Ta1 W1 in Imma | EAM (force field) | G_H 105.2 GPa | Young's modulus (Voigt–Reuss–Hill average) 275.3 GPa | polycrystalline Poisson's ratio ν (Hill average) 0.309 | polycrystalline P-wave velocity 4.601 km s⁻¹ | S-wave velocity of the polycrystalline material 2.417 km s⁻¹ | θ_D^el 314.1 K
Bi2 Ge1 Sb2 Te7 in P-3m1 | rVV10 | G_H 22.09 GPa | Young's modulus (Voigt–Reuss–Hill average) 55.02 GPa | elastic tensor component C11 72.69 GPa | elastic tensor component C12 18.25 GPa | elastic tensor component C13 24.88 GPa
Fe1 Ni6 Pt1 in P4/mmm | EAM (force field) | G_H 70.99 GPa | Young's modulus (Voigt–Reuss–Hill average) 188.9 GPa | elastic tensor component C11 241.7 GPa | elastic tensor component C12 158.4 GPa | elastic tensor component C13 163.8 GPa | elastic tensor component C33 218.5 GPa
Al1 Ga2 P3 in P3m1 | DFT-PBEsol | G_H 50.36 GPa | Young's modulus (Voigt–Reuss–Hill average) 126.2 GPa | elastic tensor component C11 161.6 GPa | elastic tensor component C12 51.94 GPa | elastic tensor component C13 42.27 GPa
Al3 As2 P1 in P3m1 | PET-MAD-S 1.6+D3(BJ) (machine-learned potential) | G_H 42.28 GPa | Young's modulus (Voigt–Reuss–Hill average) 106.4 GPa | elastic tensor component C11 138.4 GPa | elastic tensor component C12 45.27 GPa | elastic tensor component C13 36.26 GPa | elastic tensor component C33 149.0 GPa
Ni8GeSi7 in Pm | SevenNet-0 (machine-learned potential) | G_H 37.04 GPa | Young's modulus (Voigt–Reuss–Hill average) 103.2 GPa | polycrystalline Poisson's ratio ν (Hill average) 0.393 | polycrystalline P-wave velocity 5.830 km s⁻¹ | S-wave velocity of the polycrystalline material 2.444 km s⁻¹ | θ_D^el 355.9 K
2H-tungsten ditelluride in P6_3/mmc | rev-vdW-DF2 | G_H 33.22 GPa | Young's modulus (Voigt–Reuss–Hill average) 78.24 GPa | elastic tensor component C11 133.9 GPa | elastic tensor component C12 25.87 GPa | elastic tensor component C13 11.72 GPa; vs lab value: WTe2 (Pmn21): Young's modulus = 149.1 GPa (monolayer)
Co1 Fe2 Pt1 in P-6m2 | EAM (force field) | G_H 39.21 GPa | Young's modulus (Voigt–Reuss–Hill average) 109.6 GPa | elastic tensor component C11 224.1 GPa | elastic tensor component C12 184.1 GPa | elastic tensor component C13 122.1 GPa | elastic tensor component C33 307.0 GPa
Ag3 Mg2 Zn1 in R-3m | MACE-MPA-0 (machine-learned potential) | G_H 29.03 GPa | Young's modulus (Voigt–Reuss–Hill average) 76.43 GPa | elastic tensor component C11 116.8 GPa | elastic tensor component C12 52.07 GPa | elastic tensor component C13 44.03 GPa | elastic tensor component C33 110.8 GPa
Ba2ZrPbO6 in P4/mmm | DFT-PBEsol | G_H 81.98 GPa | Young's modulus (Voigt–Reuss–Hill average) 206.2 GPa | elastic tensor component C11 276.8 GPa | elastic tensor component C12 74.24 GPa | elastic tensor component C13 75.11 GPa
α-GeTe in R3m | DFT (LDA) | G_H 33.77 GPa | Young's modulus (Voigt–Reuss–Hill average) 80.97 GPa | elastic tensor component C11 109.0 GPa | elastic tensor component C12 20.59 GPa | elastic tensor component C13 25.87 GPa; vs lab value: shear modulus = 23.4 GPa (ultrasonic pulse-echo time of flight), Young's modulus = 50.9 GPa (resonant ultrasound spectroscopy at room temperature)
Pd1 Pt3 in R-3m | MACE-MPA-0 (machine-learned potential) | G_H 55.95 GPa | Young's modulus (Voigt–Reuss–Hill average) 155.1 GPa | elastic tensor component C11 328.8 GPa | elastic tensor component C12 190.4 GPa | elastic tensor component C13 171.1 GPa | elastic tensor component C33 318.7 GPa
rock-salt silver bromide in Fm-3m | PET-OMAD-S (machine-learned potential) | G_H 9.37 GPa | Young's modulus (Voigt–Reuss–Hill average) 26.48 GPa | elastic tensor component C11 74.31 GPa | elastic tensor component C12 38.92 GPa | elastic tensor component C44 5.94 GPa | polycrystalline Poisson's ratio ν (Hill average) 0.413; vs lab value: shear modulus = 8.8 GPa, Young's modulus = 25.3 GPa, C11 = 56.3 GPa (bromyrite, single crystal, 299 K), C12 = 32.8 GPa (rock salt, single crystal), C44 = 7.2 GPa (single crystal, 293 K, ultrasonic), Poisson's ratio = 0.401 (treated as isotropic solid)
CoAl3 in Pm-3m | EAM (force field) | G_H 33.49 GPa | Young's modulus (Voigt–Reuss–Hill average) 88.07 GPa | elastic tensor component C11 102.1 GPa | elastic tensor component C12 67.89 GPa | elastic tensor component C44 52.39 GPa | polycrystalline Poisson's ratio ν (Hill average) 0.315
Al2 B6 Ni1 in R-3m | MACE-MPA-0 (machine-learned potential) | G_H 51.23 GPa | Young's modulus (Voigt–Reuss–Hill average) 142.6 GPa | elastic tensor component C11 402.0 GPa | elastic tensor component C12 198.7 GPa | elastic tensor component C13 109.4 GPa | elastic tensor component C33 360.4 GPa
Bi1 Ge2 Sb1 Te5 in P1, P1 configuration, 56% heteroatomic pairs | MACE-MPA-0 (machine-learned potential) | G_H 12.28 GPa | Young's modulus (Voigt–Reuss–Hill average) 30.60 GPa | highest phonon frequency at q = 0 for the cell used in the calculation 163.7 1/cm | ΔE relative to the Cm configuration -0.449 meV per atom